| Formula | Space group | Case | Method | Remark | Result | expt. |
|---|---|---|---|---|---|---|
| Cd4SeTe3 | Pmm2 | -3% biaxial strain in the (100) plane | r²SCAN | - | harmonic average of the effective mass of holes over crystal directions 0.231 m0; average in-plane normal stress (+ tensile, − compressive) -2.015 GPa | - |
| ordered Al₀.₇₅In₀.₂₅N | #221 | at 3 GPa | PBEsol+D3(BJ) | - | average electron effective mass 0.36 m0 | - |
| CoHf₄Ir₃Sb₄ | #215 | - | PBEsol | without LO-TO splitting | highest phonon wavenumber at q = 0 (without LO–TO splitting) 225 cm-1 | - |
| Co₂KO₅Rb₅ | #8 | - | r²SCAN | - | max. atomic spin moment ms 2.470 μB | - |
| Cs₂I₆TiW | #164 | - | PBE | - | ΔEf -0.77 eV/atom | - |
| Al₃N₄Y | #6 | - | WC | - | theoretical minimum direct band gap 2.873 eV | - |
| ordered Hf₀.₇₅Zr₀.₂₅S₂ | #38 | - | SevenNet-0 (machine-learned potential) | - | V/N 20.5 A^3/atom | - |
| Hg2SeTe | R3m | +1% biaxial strain in the (10-10) plane | LDA | - | V/N 31.2 A^3/atom | - |
| N₂SiZn | #160 | -1.6% biaxial strain in the (0001) plane | PBE | - | V/N 10.5 A^3/atom | - |
| O₆Pb₂SnTi | #99 | - | rVV10 | - | harmonic average of the effective mass of holes over crystal directions 0.641 m0; Hill shear modulus 35.98 GPa; Young's modulus (Voigt–Reuss–Hill average) 92.98 GPa; elastic stiffness c11 190.8 GPa; elastic stiffness c12 101.2 GPa | - |
| CoGeRu₅Si₂ | #38 | - | PBE | doubtful: it includes the strain energy of another functional's geometry | ΔEf -0.16 eV/atom | - |
| Mn4FeNiB4 | C2/m | on the lattice of W4FeNiB4 | WC | - | density of states within about 0.2 eV of the Fermi energy 0.668 states/eV per atom; spin polarization ratio near the Fermi energy -8.63 %; max. atomic spin moment ms 2.356 μB | - |
| Fe3Pt2Ni7 | Pmmm | - | rSCAN | - | density of states within about 0.4 eV of the Fermi energy 0.652 states/eV per atom; spin polarization ratio near the Fermi energy -54.45 %; max. atomic spin moment ms 3.317 μB | - |
| Si₅Sn | #156 | +2.4% shear strain between [0001] and [11-20] | PET-MAD-S 1.6 (machine-learned potential) | - | lowest Γ-point phonon frequency excluding acoustic modes (imaginary reported as negative) 69.88 cm-1 | - |
| α-FeNaO₂ | #166 | - | optB86b-vdW | not the ground state | magnetization M 1.17 Bohr magnetons per atom | saturation moment per atom = 1.25 μB (in a saturating field, pulsed-field magnetization to 25 T) |
| C₇Ge | #215 | - | GW (G0W0@PBE) | - | theoretical minimum direct band gap 3.538 eV | - |
| Ge₂Pb₂ScTa | #5 | +3% biaxial strain in the (100) plane | PBE | - | density of states within about 0.2 eV of the Fermi energy 0.472 states/eV per atom; elastic strain energy 18.27 meV per atom; average in-plane normal stress (+ tensile, − compressive) 4.321 GPa | - |
| Al₂MnPb₃ | #167 | - | PBE | - | magnetization M 0.72 Bohr magnetons per atom | - |
| LiSi2 | P-3m1 | - | RPBE | - | density of states within about 0.2 eV of the Fermi energy 0.403 states/eV per atom; avg. Fermi velocity vF 5.426 10⁵ m/s | - |
| CuAu-ordered In₀.₅Ga₀.₅Sb | - | - | revPBE | - | compression modulus 37 GPa | - |
| antiperovskite BInSc₃ | - | - | r²SCAN | - | density of states within about 0.2 eV of the Fermi energy 0.789 states/eV per atom; Hill shear modulus 60.28 GPa; Young's modulus (Voigt–Reuss–Hill average) 145.5 GPa; elastic stiffness c11 174.2 GPa; elastic stiffness c12 36.89 GPa; elastic stiffness c44 55.26 GPa | - |
| AlGaInN₃ | #156 | - | PBEsol | - | lowest Γ-point phonon frequency excluding acoustic modes (imaginary reported as negative) 86.98 cm-1 | - |
| ordered Si₂.₅Ge₀.₅N₄ | #6 | - | WC | - | theoretical band-gap energy 3.98 eV | - |
| CN₃Ti₈ | #10 | - | LAK | - | density of states within about 0.4 eV of the Fermi energy 0.468 states/eV per atom | - |